First-principles data

With r²SCAN, we obtain for ordered Zr0.75Ti0.25As (space group P3m1) (at 5 GPa) a lattice constant a of 3.735 Å, a lattice constant c of 12.56 Å, a density of 6.799 g/cm³, a mean distance to the nearest neighbour of 2.625 Å, a shortest distance from As to its first shell of neighbours of 2.516 Å and a longest distance from As to its first shell of neighbours of 2.755 Å.
Calculations on CH4N2Se (space group P4/nmm) (at 2 GPa) with HSE06+D3 yield a lattice constant a of 5.368 Å, a lattice constant c of 6.206 Å, a density of 2.284 g/cm³, a mean distance to the nearest neighbour of 1.157 Å, a shortest distance from N to its first shell of neighbours of 1.029 Å and a longest distance from N to its first shell of neighbours of 1.182 Å.
With r²SCAN, we obtain for Hf4Cr3C2N5 (space group R3m) a lattice constant a of 3.153 Å, a lattice constant c of 52.37 Å, a density of 10.65 g/cm³ and a mean distance to the nearest neighbour of 2.175 Å.
Calculations on FeRu4In5 (space group P4/mmm) with GGA-PBEsol yield a lattice constant a of 3.199 Å, a lattice constant c of 15.70 Å, a density of 10.69 g/cm³, a mean distance to the nearest neighbour of 2.743 Å, a shortest distance from In to its first shell of neighbours of 2.721 Å and a longest distance from In to its first shell of neighbours of 3.199 Å.
Calculations on In3AlN2P2 (space group Pmm2) with r²SCAN yield a lattice constant a of 3.692 Å, a lattice constant b of 7.654 Å, a lattice constant c of 5.292 Å, a density of 5.124 g/cm³ and a mean distance to the nearest neighbour of 2.193 Å.
With r²SCAN, we obtain for B2 nickel monoaluminide a lattice constant a of 2.862 Å, a density of 6.071 g/cm³, a mean distance to the nearest neighbour of 2.478 Å and a shortest distance from Ni to another atom of 2.478 Å. Measurements on it find a = 2.88 Å and a density of 5850 kg/m³.
Calculations on Lu6Se5 (space group C2/m) (-1.6% biaxial strain in the (001) plane) with r²SCAN yield a lattice constant a of 6.697 Å, a lattice constant b of 11.59 Å, a lattice constant c of 6.888 Å, a density of 9.524 g/cm³, a mean distance to the nearest neighbour of 2.768 Å and a shortest distance from Lu to its first shell of neighbours of 2.760 Å.
With r²SCAN, we obtain for Cu6SnO8 (space group Fm-3m) a lattice constant a of 9.151 Å, a density of 5.444 g/cm³, a mean distance to the nearest neighbour of 1.935 Å, a shortest distance from Sn to its first shell of neighbours of 2.220 Å and a longest distance from Sn to its first shell of neighbours of 2.220 Å.
With r²SCAN, we obtain for Ba3BiAs4 (space group Immm) (+1.5% uniaxial strain along [001]) a lattice constant a of 4.862 Å, a lattice constant b of 6.444 Å, a lattice constant c of 17.41 Å, a density of 5.605 g/cm³, a mean distance to the nearest neighbour of 2.868 Å and a shortest distance from As to its first shell of neighbours of 2.446 Å.
With r2SCAN+D3(BJ), we obtain for VTe3 (space group Cmcm) (at 2 GPa) a lattice constant a of 3.498 Å, a lattice constant b of 12.86 Å, a lattice constant c of 8.388 Å, a density of 7.636 g/cm³, a mean distance to the nearest neighbour of 2.716 Å and a shortest distance from V to its first shell of neighbours of 2.669 Å.
Calculations on HfMoSi (space group Pnma) with r²SCAN yield a lattice constant a of 6.935 Å, a lattice constant b of 3.481 Å, a lattice constant c of 8.170 Å, a density of 10.19 g/cm³ and a mean distance to the nearest neighbour of 2.577 Å.
With r²SCAN, we obtain for Zr3Pt4Sb4 (space group I-42m) a lattice constant a of 6.382 Å, a lattice constant c of 12.54 Å, a density of 10.02 g/cm³ and a mean distance to the nearest neighbour of 2.714 Å.